{"formula": "Ta3Cr2", "sg": "I4/mmm", "xc": "DFT-HSE06", "calculated band gap [eV]": 0.0}
{"formula": "BaCaMg₄P₄", "sg": "Cmmm", "xc": "BEEF-vdW", "volume [Å³/atom]": 23}
{"formula": "Cd₆S₅Te", "sg": "C2", "xc": "DFT-r2SCAN", "lattice constant a [Å]": 13.38, "lattice constant b [Å]": 5.986, "lattice constant c [Å]": 8.469, "density [g/cm³]": 4.965, "mean distance to the nearest neighbour [Å]": 2.568, "β of the conventional cell [°]": 108.4}
{"formula": "Tl2MnSnTe4", "sg": "I-42m", "case": "-1% biaxial strain in the (001) plane", "xc": "DFT-HSE06", "net moment [μB/atom]": 0.0}
{"formula": "C₂₂H₂₄S₂", "sg": "P-1", "case": "under an applied pressure of 2 GPa", "xc": "r²SCAN+D3(BJ)", "mean electron mass [m_e]": 4.34}
{"formula": "TaRuNiSi₃", "sg": "R3m", "xc": "DFT-r2SCAN", "volume [Å³/atom]": 15}
{"formula": "delta-Ni₂Si", "case": "(100) biaxial strain, ε = -0.75%", "xc": "DFT-r2SCAN", "volume [Å³/atom]": 11, "observed": "unstrained Ni2Si (Pnma): volume 10.92 Å³/atom (diffraction)"}
{"formula": "HfZrSbP", "sg": "P-6m2", "case": "lattice fixed to that of HfZrAsP", "xc": "DFT-PBEsol", "bulk modulus [GPa]": 184}
{"formula": "Zr2InN", "sg": "P63/mmc", "case": "+6.75% shear strain between [0001] and [1-100]", "xc": "DFT-r2SCAN", "calculated band gap [eV]": 0.0}
{"formula": "MoN", "sg": "P6₃/mmc", "case": "+2.4% [1-100] uniaxial strain", "xc": "DFT-PBEsol", "density of states within about 0.2 eV of the Fermi level [states/eV per atom]": 0.389, "energy relative to the unstrained cell [meV/atom]": 9.170, "uniaxial stress, positive in tension [GPa]": 12.33}
{"formula": "Cu₂SnGeO₆", "sg": "Pmm2", "xc": "r²SCAN+D3(BJ)", "lattice constant a [Å]": 3.077, "lattice constant b [Å]": 7.779, "lattice constant c [Å]": 4.959, "density [g/cm³]": 5.798, "mean distance to the nearest neighbour [Å]": 1.882, "shortest distance from Sn to its first shell of neighbours [Å]": 1.955}
{"formula": "Cd8SeTe7", "sg": "Pmm2", "xc": "DFT-r2SCAN", "density [g/cm³]": 5.645, "mean distance to the nearest neighbour [Å]": 2.793, "lattice constant a [Å]": 4.607, "lattice constant b [Å]": 9.210, "lattice constant c [Å]": 12.97, "mean distance from the Cd site to its 4 nearest neighbours [Å]": 2.818}